Calculations on Mg2CdZnTe4 (Cm) with HLE17 yield an electron effective mass of 0.19 m0. With SCAN, we obtain for the indium bismuth antimonide In2Bi3Sb (P-6m2, no. 187) (-3% [0001] uniaxial strain) (remark: doubtful: the k-mesh, or the interpolation on it, may be too coarse) an average DOS within approximately ±0.2 eV of the Fermi level of 0.483 states/eV per atom. With GGA-PBEsol, we obtain for Ag2YAsO4 (P2/m) a reflectance (589 nm) of 28.25 %, a n at 589 nm of 2.837, an imaginary refractive index (589 nm) of 1.046, a n at 193 nm of 1.818 and an imaginary refractive index (193 nm) of 1.439. Calculations on ZnB2SiO6 (R-3) (on the lattice of NiB2SiO6) with r²SCAN yield a mean nearest-neighbour distance of 1.487 Å and an average distance from the Zn site to its 6 nearest neighbors of 2.111 Å. With r²SCAN, we obtain for Ga5AlAs4Sb2 (P3m1, no. 156) (biaxial ε∥ = +2.4%, (0001) plane) a lattice constant a of 4.206 Å, a unit-cell parameter c of 20.19 Å, a crystallographic density Dx of 4.933 g cm⁻³, a mean nearest-neighbour distance of 2.508 Å, a shortest Al nearest-neighbour distance of 2.537 Å and a longest Al bond length in the first coordination shell of 2.681 Å. With PET-OMAD-S (machine-learned potential), we obtain for KAgC2N2 (R-3m, no. 166) (-2% [1-100] uniaxial strain) a strain energy Es of 0.343 meV/atom and a stress along the uniaxial loading direction (positive for tension) of -0.213 GPa. With GGA-PBEsol, we obtain for Sr2Ti2Bi2OF2 (I4/mmm, no. 139) an enthalpy of formation of -2.2 eV per atom. With GGA-PBEsol, we obtain for the indium germanide InGe2 (I4/mmm, no. 139) (remark: without LO-TO splitting) a highest-frequency Γ mode without LO–TO splitting of 122 cm^-1. With HSE, we obtain for the yttrium aluminum silicide Y2Al3Si2 (C2/m, no. 12) an average volume per atom of 19 Å3/atom. As measured, it has a volume of 19.11 Å³/atom (293 K, diffraction). Calculations on MnS2 (R-3m) (on the lattice of TiS2) with r2SCAN+rVV10 yield a max. atomic spin moment ms of 3.179 μ_B. Measurements on unstrained MnS2 (Pa-3) find an ordered moment of 5 μB (for Mn, 4.2 K). With PET-OMat-S+D3(BJ) (machine-learned potential), we obtain for the niobium arsenide NbAs (I41md, no. 109) (+2.25% shear, axes [001] and [110]) a strain energy Es of 2.863 meV/atom and a τ_shear of 2.296 GPa. With GGA-PBEsol, we obtain for Ta2MnCuPt12 (I4/mmm) (-1% biaxial strain in the (001) plane) an average volume per atom of 15 Å3/atom. With vdW-DF-C09, we obtain for CdSbP (R3m, no. 160) (remark: without LO-TO splitting) a highest-frequency Γ mode without LO–TO splitting of 242 cm^-1. Calculations on ordered SrAuP0.5As0.5 (P-6m2, no. 187) (-1.2% [11-20] uniaxial strain) with GAM yield a strain energy Es of 1.241 meV/atom and a stress along the uniaxial loading direction (positive for tension) of -1.177 GPa. With r²SCAN, we obtain for α-Fe a bulk modulus of 186 GPa. When it is measured, the bulk modulus is 165 GPa. With SevenNet-l3i5 (machine-learned potential), we obtain for CrPt3 (I4/mmm) an elastic tensor component C44 of 106.9 GPa, a polycrystalline Poisson's ratio ν (Hill average) of 0.339, a polycrystalline longitudinal elastic wave velocity vl of 4.446 km s⁻¹, a speed of sound (shear waves, polycrystal) of 2.196 km s⁻¹ and a Debye temperature (elastic) of 296.8 K. With GW (G0W0 from HSE06), we obtain for BaAgAlF6 (P312) (at 1.5 GPa) a computed Eg (direct) of 7.260 eV. Calculations on the magnesium cadmium tin selenide Mg2CdSnSe4 (C2, no. 5) with GGA-PBEsol yield an average DOS within approximately ±0.4 eV of the Fermi level of 0.092 states/eV per atom and a relative energy E_rel (reference: Pmm2 ordering) of 2.916 meV/atom. Calculations on ordered K0.5Rb0.5UO3 (Fm-3m, no. 225) (+2% [111] uniaxial strain) with MACE-MPA-0 (machine-learned potential) yield an average volume per atom of 17 Å3/atom. Calculations on ordered Cd0.25Hg0.25Zn0.5Se (Pm, no. 6) with WC yield an average volume per atom of 25 Å3/atom. With r2SCAN+rVV10, we obtain for Ba6MgPbO2 (Fm-3m) (+2% biaxial strain in the (001) plane) a computed band gap Eg of 0.0 eV. Calculations on gamma TiAl (+0.75% [110] uniaxial strain) with EAM (force field) yield a frequency of the lowest Γ-point optical mode (negative values denote imaginary frequencies) of 155.8 cm^-1. Calculations on Cd2SnSe3S (Cm, no. 8) (+2.4% [001] uniaxial strain) with r²SCAN yield a computed band gap Eg of 1.6 eV. With r²SCAN, we obtain for NiAuPd3Ga (P-6m2) an average DOS within approximately ±0.2 eV of the Fermi level of 0.482 states/eV per atom. Calculations on ordered CsK0.5Rb0.5Se3 (Cm, no. 8) with PET-OMAD-S (machine-learned potential) yield a G_Hill of 7.32 GPa, a Hill-averaged Young's modulus of 18.87 GPa, a polycrystalline Poisson's ratio ν (Hill average) of 0.289, a polycrystalline longitudinal elastic wave velocity vl of 2.391 km s⁻¹, a speed of sound (shear waves, polycrystal) of 1.303 km s⁻¹ and a Debye temperature (elastic) of 134.5 K. With PET-MAD-S 1.6+D3(BJ) (machine-learned potential), we obtain for AgSbF4 (P4/mmm, no. 123) a bulk modulus of 88 GPa. With GGA-PBEsol, we obtain for CuV2Se4 (C2/m) an average DOS within approximately ±0.2 eV of the Fermi level of 0.714 states/eV per atom. With GGA-PBEsol, we obtain for Y3LuS4Te2 (P-1, no. 2) (P-1 configuration, 36% heteroatomic pairs) a computed band gap Eg of 1.6 eV. Calculations on MgSn3C4N8 (R-3m, no. 166) with HSE yield a frequency of the lowest Γ-point optical mode (negative values denote imaginary frequencies) of -168.3 cm^-1. Calculations on ordered Rb0.5Li1.5S (C2/m, no. 12) (biaxial ε∥ = +1.5%, (100) plane) with HSE yield a computed Eg (direct) of 4.121 eV, a strain energy Es of 1.147 meV/atom and an average in-plane stress (σxx + σyy)/2 (tensile > 0) of 0.700 GPa. With EAM (force field), we obtain for the Fe-Pt-Ni compound FePtNi3 (Imm2, no. 44) an average volume per atom of 11 Å3/atom. With r²SCAN, we obtain for ordered TiSi0.5Ge0.5 (Pmmm, no. 47) an enthalpy of formation of -0.5 eV per atom.